When BaFe2Se4 (I4/m) is measured, the ordered moment is 2.09 μB (for Fe, 2 K, neutron powder diffraction). HSE gives BaFe2Se4 (space group I4/m) (remark: not the ground state) a density of states within about 0.2 eV of the Fermi level of 0.297 states/eV per atom, a spin polarisation near the Fermi level of 97.75 % and a largest spin moment on one atom of 3.064 μB.

r2SCAN+D3(BJ) gives Ag2Pd3Sn2 (space group R3m) a density of states within about 0.2 eV of the Fermi level of 0.295 states/eV per atom.

HSEsol predicts that TiTaWMo (space group Pmmm) has a density of states within about 0.2 eV of the Fermi level of 1.007 states/eV per atom and a mean Fermi velocity of 5.651 10⁵ m/s.

GGA-PBEsol predicts that RbNaCdF6 (space group P312) (+4.5% shear strain between [11-20] and [0001]) has a density of states within about 0.2 eV of the Fermi level of 1.216 states/eV per atom, an energy relative to the unstrained cell of 1.135 meV/atom and a shear stress of 0.416 GPa.

DFT-LDA gives TiMoRu3Co3 (space group P-4m2) a density of states within about 0.2 eV of the Fermi level of 1.059 states/eV per atom.

r²SCAN gives ScV5 (space group Cmmm) (on the lattice of ScMo5) a density of states within about 0.2 eV of the Fermi level of 1.514 states/eV per atom.

r2SCAN+SOC gives NbCo2 (space group Immm) a density of states within about 0.2 eV of the Fermi level of 1.028 states/eV per atom, a largest spin moment on one atom of 1.385 μB and a largest orbital moment on one atom, in size of 0.073 μB.

HISS gives Zr2VC3 (space group Immm) a density of states within about 0.2 eV of the Fermi level of 0.248 states/eV per atom.

rSCAN gives ZrGa2 (space group P6/mmm) a density of states within about 0.2 eV of the Fermi level of 0.168 states/eV per atom and a mean Fermi velocity of 4.913 10⁵ m/s.

HSE03+SOC predicts that V2Te (space group P4/nmm) has a density of states within about 0.2 eV of the Fermi level of 0.689 states/eV per atom.

HSE predicts that AlBAsSb (space group R3m) has a density of states within about 0.2 eV of the Fermi level of 0.076 states/eV per atom.

HSE gives Ru3Si (space group Fm-3m) a density of states within about 0.2 eV of the Fermi level of 0.389 states/eV per atom, a spin polarisation near the Fermi level of 76.19 % and a largest spin moment on one atom of 2.175 μB.

r²SCAN predicts that CaAuZn2Sn (space group I4mm) has a density of states within about 0.2 eV of the Fermi level of 0.397 states/eV per atom, a Drude plasma energy (mean over directions) of 6.099 eV, a Drude plasma energy (in the basal plane) of 5.728 eV, a Drude plasma energy (along c) of 6.781 eV, a resistivity times mean free path, ρλ (mean over directions) of 12.12 10⁻¹⁶ Ω m² and a resistivity times mean free path, ρλ (in the basal plane) of 12.64 10⁻¹⁶ Ω m².

GGA-PBEsol predicts that Pb2GeSi (space group P3m1) (on the lattice of Sn2GeSi) has a density of states within about 0.2 eV of the Fermi level of 0.296 states/eV per atom.

r²SCAN predicts that SnSi3 (space group Cmcm) has a density of states within about 0.2 eV of the Fermi level of 0.102 states/eV per atom.

rev-vdW-DF2 predicts that W4MoAl (space group P4/mmm) has a density of states within about 0.2 eV of the Fermi level of 1.065 states/eV per atom.

MS-B86bl predicts that SrPdRhGe2 (space group I-4m2) (on the lattice of CaPdRhGe2) has a density of states within about 0.2 eV of the Fermi level of 0.613 states/eV per atom.

AM05 predicts that Ta2GaSi (space group R3m) has a density of states within about 0.2 eV of the Fermi level of 0.619 states/eV per atom and a mean Fermi velocity of 3.826 10⁵ m/s.

LAK predicts that L21 TaNi2Al (on the lattice of HfNi2Al) has a density of states within about 0.2 eV of the Fermi level of 0.591 states/eV per atom, a mean Fermi velocity of 3.573 10⁵ m/s and a largest spin moment on one atom of 0.000 μB.

TM gives MgNiCuZn (space group F-43m) (at 7.5 GPa) a density of states within about 0.2 eV of the Fermi level of 0.398 states/eV per atom and a mean Fermi velocity of 8.016 10⁵ m/s.

rev-vdW-DF2 predicts that Ru4GeSi (space group P4/mmm) has a density of states within about 0.2 eV of the Fermi level of 1.318 states/eV per atom.

r²SCAN gives Sn7Si (space group R3m) (+1.5% biaxial strain in the (11-20) plane, other dimensions held) a density of states within about 0.2 eV of the Fermi level of 0.051 states/eV per atom, an energy relative to the unstrained cell of 5.152 meV/atom and a mean in-plane stress, positive in tension of 1.576 GPa.

LAK predicts that WMoPt2 (space group I4/mmm) has a density of states within about 0.2 eV of the Fermi level of 0.719 states/eV per atom and a mean Fermi velocity of 3.908 10⁵ m/s.

r2SCAN+D3(BJ) gives Sr2PdPt (space group R3m) (on the lattice of Sr2PdCu) a density of states within about 0.2 eV of the Fermi level of 0.582 states/eV per atom and a mean Fermi velocity of 2.793 10⁵ m/s.